DFT results

Task: estimate the PET-OMAD-S (machine-learned potential) result for orthorhombic La4Ge2SSe in Cmmm (under 2 GPa).
Answer: V/N 27 A^3/atom

Task: estimate the r2SCAN+rVV10 result for orthorhombic PtSeO4 in Cmcm.
Answer: V/N 12 A^3/atom

Task: estimate the r²SCAN result for tetragonal nickel cobalt silicide Ni6CoSi7 in P4/mmm (biaxially strained by -1.5% in the (100) plane).
Answer: V/N 11 A^3/atom

Task: estimate the GGA-PBEsol result for DyNbO4 in C2/c.
Answer: V/N 12 A^3/atom

Q: What does r²SCAN give for orthorhombic Y2SbTe in Imma?
A: The V/N is 30 A^3/atom.

Task: estimate the SevenNet-0+D3(BJ) (machine-learned potential) result for trigonal TiN2O6F2 in P-3m1.
Answer: V/N 12 A^3/atom

Q: What does GGA-PBEsol give for trigonal Ir-Cu-Al compound Ir3CuAl6 in P3m1?
A: The V/N is 15 A^3/atom.

Task: estimate the GGA-PBEsol result for tetragonal niobium telluride Nb5Te4 in I4/m (biaxially strained by +1% in the (001) plane).
Answer: V/N 21 A^3/atom
Experimentally, unstrained Nb5Te4 (I4/m) has a volume of 21.63 Å³/atom (diffraction).

Q: What does MS0 give for orthorhombic cerium iron germanide CeFeGe2 in Cmcm?
A: The V/N is 18 A^3/atom.

Task: estimate the GGA-PBEsol result for hexagonal Mg-Zn-Al compound Mg2ZnAl in P63/mmc.
Answer: V/N 19 A^3/atom

Task: estimate the r2SCAN+D3(BJ) result for ZrSeTe in P21/m (at 2 GPa).
Answer: V/N 27 A^3/atom

Q: What does SOGGA give for orthorhombic Pt-Cu-Al compound Pt5Cu2Al7 in Cmmm?
A: The V/N is 14 A^3/atom.

Q: What does rSCAN give for tetragonal Hf-Mn-Rh compound Hf2MnRh in P4/mmm?
A: The V/N is 16 A^3/atom.

Task: estimate the r2SCAN+D3(BJ) result for orthorhombic C2H2N2O in Pnma.
Answer: V/N 11 A^3/atom

Q: What does optB88-vdW give for orthorhombic AuIF6 in Immm?
A: The V/N is 22 A^3/atom.

Task: estimate the PET-MAD-S 1.6 (machine-learned potential) result for tetragonal vanadium nitride V4N3 in I4/mmm.
Answer: V/N 9 A^3/atom

Q: What does PET-MAD-S 1.6 (machine-learned potential) give for rhombohedral indium tungsten oxide In6WO12 in R-3?
A: The V/N is 12 A^3/atom.
In the lab, it shows a volume of 12.19 Å³/atom (diffraction).

Task: estimate the SevenNet-0 (machine-learned potential) result for rhombohedral calcium lithium phosphide CaLi4P2 in R-3m.
Answer: V/N 17 A^3/atom

Task: estimate the PET-MAD-S 1.6 (machine-learned potential) result for B2 lead(II) sulfide.
Answer: V/N 24 A^3/atom
As measured, PbS (Fm-3m) has a volume of 25.91 Å³/atom (150 K, diffraction).

Q: What does MS1 give for rhombohedral TlSbF6 (thallium hexafluoroantimonate) in R-3?
A: The V/N is 17 A^3/atom.

Task: estimate the r²SCAN result for monoclinic hafnium niobium carbide Hf3Nb2C4 in C2/m.
Answer: V/N 13 A^3/atom

Task: estimate the GGA-PBEsol result for Ta7Mo in R-3m (+3.6% uniaxial strain along [1-100]).
Answer: V/N 18 A^3/atom

Task: estimate the rev-vdW-DF2 result for GaB3N2Sb2 in Pm.
Answer: V/N 15 A^3/atom

Q: What does GGA-PBEsol give for monoclinic BaAs2O6 in C2/c ([001] axis strained uniaxially by -1.5%)?
A: The V/N is 14 A^3/atom.

Q: What does r²SCAN give for monoclinic hafnium iridium silicide Hf2IrSi2 in C2/m (under 6 GPa)?
A: The V/N is 16 A^3/atom.

Task: estimate the GGA-PBEsol result for orthorhombic vanadium tungsten oxide VW3O8 in Immm ([001] axis strained uniaxially by -3.6%).
Answer: V/N 11 A^3/atom

Task: estimate the GGA-PBEsol result for cubic Ti-Ta-Mo compound TiTa2Mo in Fm-3m.
Answer: V/N 17 A^3/atom

Q: What does GFN1-xTB (tight binding) give for trigonal Pt2TiS2Se4 in P3m1 (remark: doubtful: it relaxed to a cell whose proportions differ from the given one's by over 8%)?
A: The V/N is 18 A^3/atom.

Q: What does HSE give for hexagonal Mn-Ga-Al compound MnGa2Al6 in P-62m ([0001] axis strained uniaxially by +2%)?
A: The V/N is 16 A^3/atom.

Q: What does SevenNet-0+D3(BJ) (machine-learned potential) give for Pb2Zn2SeTe3 in P3m1?
A: The V/N is 34 A^3/atom.

Q: What does PET-OMAD-S (machine-learned potential) give for cubic TaAs (tantalum arsenide) in Fm-3m?
A: The V/N is 18 A^3/atom.

Q: What does PET-OMAD-S (machine-learned potential) give for rhombohedral Ti3TaSi4C8 in R3m?
A: The V/N is 12 A^3/atom.